First-principles data

| formula | symmetry | method | result | experimental value |
|---|---|---|---|---|
| trigonal HfP2O6Cl2 | P-3m1 | DFT-HSE06 | calculated least direct gap 6.41 eV; calculated band gap with spin-orbit coupling 6.22 eV; calculated least direct gap with spin-orbit coupling 6.34 eV | - |
| monoclinic RbAgBiF5 | C2/c | DFT-HSE06 | calculated least direct gap 4.75 eV; calculated band gap with spin-orbit coupling 4.09 eV; calculated least direct gap with spin-orbit coupling 4.21 eV | - |
| triclinic SrZnMn(PO4)2 | P-1 | DFT-HSE06 | calculated least direct gap 4.95 eV | - |
| orthorhombic FeZrF6 | Immm | GW (G0W0 from r2SCAN) | calculated least direct gap 4.90 eV; calculated band gap with spin-orbit coupling 4.86 eV; quasiparticle weight at valence top 0.69; quasiparticle weight at conduction bottom 0.71 | - |
| monoclinic Cu12Mo3O16(SO4)5 | Pm | DFT-HSE06 | calculated least direct gap 2.97 eV | - |
| monoclinic MoF5 (molybdenum pentafluoride) | C2/c | DFT-HSE06 | calculated least direct gap 1.91 eV | - |
| monoclinic Ag2HfS3 | C2/m | DFT-HSE06 | calculated least direct gap 2.06 eV; calculated band gap with spin-orbit coupling 2.05 eV; calculated least direct gap with spin-orbit coupling 2.05 eV | - |
| monoclinic RbCrGeS3 | P2_1/m | DFT-HSE06 | calculated least direct gap 1.56 eV | - |
| monoclinic NiSeO3 (nickel selenite) | C2/m | DFT-HSE06 | calculated least direct gap 4.11 eV | - |
| monoclinic Ga3PTe3 | Cm | DFT-HSE06 | calculated least direct gap 0.44 eV; calculated band gap with spin-orbit coupling 0.35 eV; calculated least direct gap with spin-orbit coupling 0.35 eV | - |
| trigonal NaLiTeCl6 | P-31c | DFT-HSE06 | calculated least direct gap 4.00 eV; calculated band gap with spin-orbit coupling 3.59 eV; calculated least direct gap with spin-orbit coupling 3.64 eV | - |
| orthorhombic Cs2VS3 | Cmcm | DFT-HSE06 | calculated least direct gap 2.02 eV | - |
| hexagonal WSe2 (tungsten diselenide) | P-6m2 | DFT-HSE06 | calculated least direct gap 2.01 eV; calculated band gap with spin-orbit coupling 1.46 eV; calculated least direct gap with spin-orbit coupling 1.66 eV | WSe2 (2H, P63/mmc): smallest direct gap = 1.73 eV; WSe2 (P-6m2): optical gap = 1.74 eV (film, 1 layer, 12 K, micro-photoluminescence) |
| tetragonal TlBa2NbO6 | I4/m | DFT-r2SCAN | calculated least direct gap 2.73 eV; calculated band gap with spin-orbit coupling 2.57 eV | - |
| SbOBr | C2/m | DFT-HSE06 | calculated least direct gap 2.87 eV; calculated band gap with spin-orbit coupling 2.48 eV; calculated least direct gap with spin-orbit coupling 2.81 eV | - |
| monoclinic CuMn3Br8 | C2/m | DFT-HSE06 | calculated least direct gap 1.36 eV | - |
| monoclinic C12H11CdN9O3 | C2 | r2SCAN+rVV10 | calculated least direct gap 2.99 eV | - |
| hexagonal AuIrS2 | P6_3/mmc | DFT-HSE06 | calculated least direct gap 2.42 eV; calculated band gap with spin-orbit coupling 2.07 eV; calculated least direct gap with spin-orbit coupling 2.41 eV | - |
| monoclinic LiTl3U2S6 | C2/m | DFT-HSE06 | calculated least direct gap 2.28 eV | - |
| orthorhombic BaCeS3 | Pnma | DFT-HSE06 | calculated least direct gap 2.21 eV; calculated band gap with spin-orbit coupling 2.04 eV; calculated least direct gap with spin-orbit coupling 2.08 eV | - |
| rhombohedral CsK2SbI6 | R3 | r2SCAN+rVV10 | calculated least direct gap 2.98 eV; calculated band gap with spin-orbit coupling 2.60 eV | - |
| Fe2TiCl8 | C2/m | r2SCAN+U+rVV10 | calculated least direct gap 1.31 eV | - |
| Na2Mn2SnS6 | C2/m | DFT-HSE06 | calculated least direct gap 1.86 eV; calculated band gap with spin-orbit coupling 1.82 eV | - |
| monoclinic Rb2MgBe2Se4 | C2/m | DFT-HSE06 | calculated least direct gap 3.53 eV; calculated band gap with spin-orbit coupling 3.53 eV | - |
| rhombohedral NaLi2CeCl6 | R3 | DFT-HSE06 | calculated least direct gap 4.85 eV | - |
| monoclinic C6H11NO4 | C2 | DFT-HSE06 | calculated least direct gap 6.42 eV; calculated band gap with spin-orbit coupling 6.42 eV | - |
| TlCeF5 | Immm | DFT-HSE06 | calculated least direct gap 3.17 eV; calculated band gap with spin-orbit coupling 3.06 eV; calculated least direct gap with spin-orbit coupling 3.06 eV | - |
| orthorhombic Na2ScCl5 | Cmcm | DFT-HSE06 | calculated least direct gap 5.18 eV; calculated band gap with spin-orbit coupling 5.08 eV | - |
| triclinic C14H10N4O6Zn | P-1 | DFT-HSE06 | calculated least direct gap 4.07 eV; calculated band gap with spin-orbit coupling 4.04 eV | - |
| monoclinic Sb6O13 | P2_1/m | DFT-HSE06 | calculated least direct gap 2.93 eV; calculated band gap with spin-orbit coupling 2.86 eV; calculated least direct gap with spin-orbit coupling 2.94 eV | - |
| cubic Ba2HfTiS6 | Fm-3m | DFT-HSE06 | calculated least direct gap 0.80 eV; calculated band gap with spin-orbit coupling 0.75 eV; calculated least direct gap with spin-orbit coupling 0.75 eV | - |
| monoclinic AgPS3 | C2/m | GW (G0W0 from r2SCAN) | calculated least direct gap 3.02 eV; quasiparticle weight at valence top 0.76; quasiparticle weight at conduction bottom 0.77; calculated band gap with spin-orbit coupling 2.70 eV; calculated least direct gap with spin-orbit coupling 3.01 eV | - |